First-principles data

When MgSiAs2 (I-42d) is measured, the band gap is 1.83 eV.
Task: estimate the G₀W₀@r2SCAN result for chalcopyrite MgSiAs₂ (I-42d).
Answer: calculated G0W0 band gap to which the spectrum is shifted 2.09 eV and one-shot GW band gap 2.09 eV

Task: estimate the G₀W₀@r2SCAN result for Mg₄Te₃Se (P-4m2).
Answer: calculated G0W0 band gap to which the spectrum is shifted 3.93 eV and one-shot GW band gap 3.93 eV

Q: What does G₀W₀@r2SCAN give for MgZn₄Te₅ (P3m1)?
A: The calculated G0W0 band gap to which the spectrum is shifted is 2.64 eV and the one-shot GW band gap is 2.64 eV.

Experimentally, Sr3AlSb3 (Cmce) has a band gap of 0.7 eV.
Q: What does G₀W₀@r2SCAN give for Sr3AlSb3 (Cmce)?
A: The calculated G0W0 band gap to which the spectrum is shifted is 1.35 eV and the one-shot GW band gap is 1.35 eV.

In experiments on Lu3Al5O12 (Ia-3d), the band gap is 7.0 eV (garnet).
Task: estimate the G₀W₀@r2SCAN result for lutetium aluminum garnet (Lu₃Al₅O₁₂) (gap: G0W0, wavelength: 193, thickness: 500).
Answer: calculated G0W0 band gap to which the spectrum is shifted 7.72 eV